Calculated properties

Within r2SCAN, 3R-tantalum disulphide is found to have a density of states within about 0.2 eV of the Fermi energy of 0.707 states/eV per atom and a Fermi-surface average of v$_F$ of 2.836 10⁵ m/s.

Within GW (G0W0@LDA), SnSiO$_4$ (Cmmm) (-0.5% biaxial strain in the (010) plane) is found to have a calculated band gap of 4.44 eV.

A two-dimensional crystal of VCrCl$_6$ (+0.5% uniaxial strain in its plane, at right angles to a shortest lattice vector) was studied in PBEsol (remark: doubtful: the cells may differ in a second way, such as a distortion that only some of them made, so their differences needn't come from the stated change), where its strain energy E$_s$ equals -0.354 meV/atom and its uniaxial membrane stress (negative in compression) equals 0.249 N/m.

Within GLLB-SC, SiO$_2$ (silicon(IV) oxide) (Fd$\bar{3}$m) (remark: doubtful) is found to have a directionally averaged hole effective mass (harmonic mean) of 1.404 mₑ.

SnZnO$_2$ (P4mm) (at 6 GPa) was studied in r2SCAN+rVV10, where its lattice parameter a equals 3.765 Å, its c equals 4.029 Å, its calculated density equals 6.283 g/cm3, its average nearest-neighbour interatomic distance equals 2.031 Å, its shortest O nearest-neighbour distance equals 1.985 Å and its longest O bond length in the first coordination shell equals 2.170 Å.

Within LDA, In$_5$PAs$_4$ (R3m) (remark: doubtful: it includes the strain energy of another functional's geometry) is found to have a formation energy from the elements of -0.20 eV per atom.

CsScCl4 (P42/nmc) was studied in PBEsol, where its average volume per atom equals 37.2 A^3/atom.

HfGe$_2$SiO$_8$ (Cmmm) was studied in PBEsol, where its calculated density equals 6.810 g/cm3, its average nearest-neighbour interatomic distance equals 1.865 Å, its lattice parameter a equals 6.224 Å, its lattice parameter b equals 6.394 Å, its c equals 5.880 Å and its avg. NN distance at the Hf site (6 neighbors) equals 2.037 Å.

Within PBE, Co$_3$Ge$_2$S$_2$ (R$\bar{3}$m) is found to have a density of states within about 0.2 eV of the Fermi energy of 0.522 states/eV per atom, a spin polarisation near the Fermi level of 34.39 % and a highest spin moment of any atom of 0.264 μ_B.

InGa$_3$Al$_2$As$_6$ (P3m1) (-0.5% biaxial strain in the (11-20) plane) was studied in PET-OMAD-S (machine-learned potential), where its strain energy E$_s$ equals 0.473 meV/atom and its average in-plane stress (tensile positive) equals -0.637 GPa.

4H-carborundum (P6$_3$mc) (started as P63mc (form 1)) was studied in HSE06, where its calculated lowest direct bandgap equals 4.417 eV. Measurements on SiC (cubic, F-43m) find a smallest direct gap of 6.0 eV (300 K).

In$_2$B$_3$NAs$_4$ (R3m) was studied in PBEsol, where its formation energy from the elements equals 0.17 eV per atom.

Within PBEsol, La$_2$O$_3$ (lanthanum sesquioxide) (P6/mmm) (started as P-62m) (remark: without LO-TO splitting) is found to have a maximum zone-center phonon frequency (no LO-TO splitting) of 567 cm-1. Measurements on La2O3 (P-3m1) find a highest zone-centre phonon of 408 cm⁻¹ (single crystal, Raman spectroscopy).

Within PBE, LuScTa2O8 (P2) (+0.75% uniaxial strain along [001]) is found to have a calculated lowest direct bandgap of 4.030 eV.

Within PBE, rock salt columbium carbide (Fm$\bar{3}$m) is found to have a K$_0$ of 302 GPa. Experimentally, it has a bulk modulus of 300 GPa (room-temperature experiment of Brown et al. 1966).

VTa2MoSi8 (P4/mmm) was studied in LDA, where its average volume per atom equals 13.5 A^3/atom.

A sheet of ZrS2 (on the lattice of SnS2) was studied in PBE, where its calculated band gap equals 1.28 eV.

RbYTe$_2$ (P6$_3$/mmc) was studied in r2SCAN, where its formation energy from the elements equals -1.67 eV per atom.

Within PET-OMat-S (machine-learned potential), InGaNAs (R3m) (-2% biaxial strain in the (11-20) plane) is found to have a strain energy E$_s$ of 4.727 meV/atom and an average in-plane stress (tensile positive) of -2.057 GPa.

Ga$_3$As$_2$Sb (I$\bar{4}$m2) was studied in PBE+D3, where its calculated band gap equals 0.00 eV.

rhombohedral barium metatitanate (+3% biaxial strain in the (0001) plane, other dimensions held) was studied in PBE0, where its calculated band gap equals 4.92 eV. Measurements on unstrained BaTiO3 (perovskite, P4mm) find a band gap of 3.3 eV (approximate).

Within PBE+U, EuMoB$_3$ (P2$_1$/m) is found to have a highest spin moment of any atom of 6.710 μ_B.

Within revPBE, CoNiGeSi (P2$_1$/m) (-1% biaxial strain in the (010) plane) is found to have a calculated band gap of 0.00 eV.

Within MACE-MPA-0 (machine-learned potential), SrRuO3 (I4/mcm) (-2.4% biaxial strain in the (001) plane) is found to have an average volume per atom of 12.3 A^3/atom. Experimentally, unstrained SrRuO3 (Pnma) has a volume of 12.08 Å³/atom (diffraction).

Within PBE, LaRuSi$_3$ (I4mm) is found to have a calculated density of 5.909 g/cm3, an average nearest-neighbour interatomic distance of 2.529 Å, a lattice parameter a of 4.269 Å, a c of 9.999 Å and an avg. NN distance at the Ru site (5 neighbors) of 2.381 Å. In experiments on it, a = 4.263, c = 9.944 Å (BaNiSn3-type tetragonal, powder X-ray diffraction).

Within PBEsol, GeSi$_4$ (R3m) is found to have a directionally averaged hole effective mass (harmonic mean) of 0.189 mₑ.

CaHfO$_2$ (R3m) was studied in PBEsol, where its electron effective mass equals 0.78 mₑ.

A15 V3Si (Pm-3n) was studied in MS2 (remark: doubtful: it includes the strain energy of another functional's geometry), where its formation energy from the elements equals -0.43 eV per atom. Experiment gives V3Si (Pm-3n) a formation enthalpy of -37 kcal/mol, or -0.401 eV/atom (A15, 298 K).

CaMn$_2$Sb$_2$ (P$\bar{3}$m1) was studied in PBEsol (remark: without LO-TO splitting), where its maximum zone-center phonon frequency (no LO-TO splitting) equals 233 cm-1.

YSc$_2$InN$_4$ (Pmm2) (+2% biaxial strain in the (001) plane, other dimensions held) was studied in r2SCAN, where its electron effective mass equals 0.32 mₑ.

LiBaLaTeO$_6$ (F$\bar{4}$3m) was studied in PBE, where its calculated band gap equals 3.05 eV.

Within PBEsol, LuCrO$_3$ (lutetium chromite) (Pnma) (remark: not the ground state; without LO-TO splitting) is found to have a maximum zone-center phonon frequency (no LO-TO splitting) of 646 cm-1.